Simulation summary

Calculations on VMnInCl6 in P312 with mBEEF yield a formation energy of -1.4 eV per atom.

Calculations on monoclinic AgCNS with r²SCAN yield a lattice constant a of 8.667 Å, a lattice constant b of 8.094 Å, a lattice constant c of 8.149 Å, a density of 3.866 g/cm³, a mean distance to the nearest neighbour of 1.525 Å and a β of the conventional cell of 94.01 °. In the lab, it shows a = 8.774, b = 7.972, c = 8.182 Å (X-ray diffraction, on the paper's own axes) and a density of 3.746 g/cm³.

Calculations on Sn3Pd2 in P-3m1 (in the Pd2In3 lattice) with HSE yield a computed band gap of 0.0 eV.

Calculations on Fe7Mn in Pmmm with OFR2 yield a magnetic moment of 2.2 μB per atom.

Calculations on Au2ScCaGe2 in P-3m1 with GGA-PBEsol yield a formation energy of -0.7 eV per atom.

With PET-OMat-S (machine-learned potential), we obtain for Sc4GaC2Bi in P-6m2 (on the lattice of Sc4GaC2Sb) an elastic constant C44 of 52.52 GPa, a Poisson's ratio (Hill average) of 0.234, a longitudinal speed of sound in a polycrystal of 5.638 km/s, a transverse speed of sound in a polycrystal of 3.321 km/s and an elastic Debye temperature of 419.8 K.

Calculations on ordered In0.5Al0.5As0.5Sb0.5 in Pmc2_1 with r²SCAN yield a bulk modulus of 57 GPa.

With GGA-PBEsol, we obtain for CsSbH in C2/m a bulk modulus of 10 GPa.

Calculations on CoMnP in P-62m with SevenNet-l3i5 (machine-learned potential) yield a volume of 11 Å³ per atom. When CoMnP (Pnma) is measured, the volume is 11.64 Å³/atom (diffraction).

With r²SCAN, we obtain for PbHgSSe in P2/m a lattice constant a of 7.165 Å, a lattice constant b of 4.155 Å, a lattice constant c of 7.168 Å, a density of 8.556 g/cm³, a mean distance to the nearest neighbour of 2.899 Å and a β of the conventional cell of 109.3 °.

Calculations on ordered Rb1.5KLi0.5Sb in R-3m with HSE yield a formation energy of -0.5 eV per atom.

Calculations on ordered In0.75Ga0.25Te0.25S0.75 in Pm ((001) biaxial strain, ε = -0.5%) with HSE yield a computed band gap of 1.7 eV.

Calculations on Si3As4 in P-43m (-3% uniaxial strain along [111]) with PET-MAD-S 1.6 (machine-learned potential) yield an energy relative to the unstrained cell of 8.077 meV/atom and a uniaxial stress, positive in tension of -3.936 GPa.

Calculations on C12H16Cl2AuN4O2 in P-1 ((001) biaxial strain, ε = +1.6%) with HSE06+D3(BJ) yield a computed band gap of 0.0 eV.

With HSE, we obtain for perovskite NiLaO3 in R-3c (under uniaxial strain of +2.4% in the [1-100] direction, other dimensions fixed) a computed band gap of 0.0 eV. Experimentally, unstrained NiLaO3 (R-3c) has a band gap of 0 eV (a metal, no gap).

Calculations on PtNb2S6 in P-1 (Cm order) with optB88-vdW yield a density of states within about 0.4 eV of the Fermi level of 0.452 states/eV per atom.

Calculations on Sc6Mg2O in Fm-3m (4.5 GPa) with HSE yield a computed band gap of 0.0 eV.

Calculations on Mg3Sc2Co2 in C2/m (-2.4% uniaxial strain along [001], other dimensions held) with OFR2 yield a density of states within about 0.2 eV of the Fermi level of 0.630 states/eV per atom.

Calculations on Ni3Co4 in I4/mmm with MACE-MPA-0 (machine-learned potential) yield a formation energy of 0.0 eV per atom.

With rev-vdW-DF2, we obtain for H3CdSCl3 in Pm a mean distance from the Cl site to its 2 nearest neighbours of 2.456 Å.

With r²SCAN, we obtain for Pb2IrCa in Cmcm ((001) biaxial strain, ε = -1%) a computed band gap of 0.0 eV.

With WC, we obtain for Sr4CaS5 in I4/mmm (remark: doubtful) an electron effective mass of 0.42 electron masses.

Calculations on Ga4In3SbAs6 in R3m ((0001) biaxial strain, ε = +1%) with r²SCAN yield a strain normal to the (0001) plane of -0.504 %.

Calculations on Pd2Pt2Fe7Mn3 in P4mm with GGA-PBEsol (remark: not the ground state; doubtful: the cells may be in different spin or electronic states, so their differences needn't come from the stated change) yield a volume of 13 Å³ per atom.

With HSE06+D3(BJ), we obtain for C6H3I2NTe3 in P-1 (remark: doubtful) a computed smallest direct gap of 0.339 eV.

With PBEsol+D3(BJ), we obtain for ordered Zn0.5Cd0.5Se2 in P2_1/c (remark: doubtful: it includes the strain energy of another functional's geometry) a formation energy of -0.3 eV per atom.

With r²SCAN, we obtain for MgYNi4 in F-43m (-1% uniaxial strain along [110]) a density of 6.940 g/cm³, a mean distance to the nearest neighbour of 2.563 Å, a shortest distance from Mg to its first shell of neighbours of 2.851 Å, a longest distance from Mg to its first shell of neighbours of 3.007 Å and a mean transverse strain of 0.299 %.

Calculations on O in P4_2/mnm with Hartree-Fock yield a largest spin moment on one atom of 0.908 μB.

Calculations on Al2TiN3 in Cmmm with r2SCAN+SOC yield a volume of 9 Å³ per atom.

With r²SCAN, we obtain for Bi2ScKO6 in R3 (R3 site ordering, fraction of unlike pairs = 50%) a volume of 15 Å³ per atom.

Calculations on Sn2Al6Mn in P-62m with MACE-MPA-0 (machine-learned potential) yield a lowest optical phonon at the zone centre (negative if imaginary) of 61.43 cm⁻¹.

Calculations on Sr3NiNb2O9 in P-3m1 with r2SCAN-L yield a hole mass (harmonic mean over directions) of 1.114 m_e and a largest spin moment on one atom of 1.613 μB.